Simulation summary

Compound	Space group	System	Functional	Remark	Result	experiment
alpha-cristobalite SiO2	P41212	Sb substituting for Si, 25% Sb	HSE06@PBE	-	calculated widest gap near the Fermi level 3.350 eV; calculated gap between filled and empty levels 1.568 eV; net spin moment of the cell 1 μB; largest spin moment on one atom 0.183 μB	undoped SiO2 (phase not stated): band gap = 9.0 eV (indirect)
Ge4S2SeTe	Pm, #6	-	DFT-LDA	-	calculated widest gap near the Fermi level 0.701 eV; calculated gap between filled and empty levels 0.701 eV	-
InSc5N6	P-3m1, #164	-	DFT-LDA	-	calculated widest gap near the Fermi level 0.249 eV; calculated gap between filled and empty levels 0.249 eV	-
ilmenite-type ZnSnO3	R-3	In substituting for Zn, 25% In	DFT (PBEsol)	-	calculated widest gap near the Fermi level 0.930 eV; calculated gap between filled and empty levels 0.000 eV	undoped ZnSnO3 (R-3): band gap = 3.7 eV (powder, optical absorption)
AuKF4	I4/mcm, #140	neutral Au antisite on the K site, 24-atom cell	HSE06@PBE	-	calculated widest gap near the Fermi level 2.896 eV; calculated gap between filled and empty levels 2.896 eV	-
AlBN2	Cm	-	PBE+D3	-	calculated widest gap near the Fermi level 3.045 eV; calculated gap between filled and empty levels 3.045 eV	-
AlGaAs2	Cm, #8	Zn incorporated on the Ga sublattice (site 2 of 2), 1 in 9	r2SCAN meta-GGA	-	calculated widest gap near the Fermi level 1.584 eV; calculated gap between filled and empty levels 0.000 eV	-
AlSc2N3	P4/mmm, #123	Se incorporated on the N sublattice (next to 2 Al and 4 Sc), 1 in 24	DFT (PBE)	-	calculated widest gap near the Fermi level 0.264 eV; calculated gap between filled and empty levels 0.000 eV	-
2H-ZnS	-	neutral H interstitial defect, under -0.5% of biaxial strain in the (0001) plane, 36-atom cell	HSE03	-	calculated widest gap near the Fermi level 2.017 eV; calculated gap between filled and empty levels 0.696 eV; largest spin moment on one atom 0.195 μB	undoped ZnS (2H, P63mc): band gap = 3.91 eV (2 K, gap at Gamma)
3C-SiC	F-43m	In substituting for Si, 1 in 16	r2SCAN meta-GGA	-	calculated widest gap near the Fermi level 1.672 eV; calculated gap between filled and empty levels 0.000 eV	undoped SiC (F-43m): band gap = 2.3 eV
double perovskite ScNaCs2Cl6	Fm-3m, #225	Ti incorporated on the Sc sublattice, 1 in 4	HSE03	doubtful	calculated widest gap near the Fermi level 2.485 eV	-
Mo4Se4TeS3	Cm	-	PBE0@PBE	-	calculated widest gap near the Fermi level 1.738 eV; calculated gap between filled and empty levels 1.738 eV	-